DFT-r2SCAN predicts that ordered Zr₀.₂₅Ti₀.₇₅N (Cmmm) has a phonon-limited resistivity at 300 K of 21.0 μΩ cm. DFT-r2SCAN gives Sc₃ZrN₄ (Cmmm) a phonon-limited resistivity at 300 K of 11.0 μΩ cm. DFT-r2SCAN gives Ni₂Ga₃ (P3̄m1) a phonon-limited resistivity at 300 K of 7.0 μΩ cm. When Au (Fm-3m) is measured, the resistivity is 2.21 μΩ cm (at 293 K). DFT-r2SCAN gives face-centered cubic gold a phonon-limited resistivity at 300 K of 2.9 μΩ cm. DFT-r2SCAN predicts that Sc₃GeS₂ (Immm) has a phonon-limited resistivity at 300 K of 19.0 μΩ cm. In experiments on CuAl (body-centered orthorhombic), the resistivity is 11.4 μΩ cm. DFT-r2SCAN predicts that CuAl (Cmcm) has a phonon-limited resistivity at 300 K of 5.2 μΩ cm. DFT-PBEsol gives TiMnAs₂ (P3̄m1) a phonon-limited resistivity at 300 K of 33.0 μΩ cm. DFT-r2SCAN predicts that LaRu2As2 (I4/mmm) has a phonon-limited resistivity at 300 K of 87.0 μΩ cm. DFT-PBEsol gives YMn₆Sn₆ (Y166) (P6/mmm) a phonon-limited resistivity at 300 K of 20.0 μΩ cm. DFT-r2SCAN predicts that Mo₂CoB₂ (Immm) has a phonon-limited resistivity at 300 K of 20.0 μΩ cm. PBEsol + spin-orbit coupling gives Hf₃In (Pm3̄m) a phonon-limited resistivity at 300 K of 31.0 μΩ cm. DFT-PBEsol gives MnPdAs (P-62m) a phonon-limited resistivity at 300 K of 62.0 μΩ cm. DFT-r2SCAN gives Mg4AuIn2 (I4/mmm) a phonon-limited resistivity at 300 K of 7.8 μΩ cm. DFT-PBEsol predicts that D019 Fe₃Ge has a phonon-limited resistivity at 300 K of 19.0 μΩ cm. PBEsol + spin-orbit coupling predicts that Ba₂Bi₃ (Immm) has a phonon-limited resistivity at 300 K of 82.0 μΩ cm. DFT-r2SCAN predicts that YIrAl₅ (P4/mmm) has a phonon-limited resistivity at 300 K of 12.0 μΩ cm. DFT-r2SCAN gives Li4Ba (P63/mmc) a phonon-limited resistivity at 300 K of 50.0 μΩ cm. DFT-r2SCAN predicts that B2 TiOs (Pm-3m) has a phonon-limited resistivity at 300 K of 4.3 μΩ cm. PBEsol + spin-orbit coupling gives half-Heusler MgNiBi (F-43m) a phonon-limited resistivity at 300 K of 12.0 μΩ cm. DFT-r2SCAN gives AlB2-type holmium diboride a phonon-limited resistivity at 300 K of 14.0 μΩ cm. PBEsol + spin-orbit coupling predicts that YScAu₄ (P4/mmm) has a phonon-limited resistivity at 300 K of 13.0 μΩ cm. DFT-PBEsol predicts that FeCo₃ (P4/mmm) has a phonon-limited resistivity at 300 K of 3.5 μΩ cm. DFT-r2SCAN gives Ho5S7 (C2/m) a phonon-limited resistivity at 300 K of 74.0 μΩ cm. DFT-r2SCAN gives gamma-Mg₁₇Al₁₂ a phonon-limited resistivity at 300 K of 15.0 μΩ cm.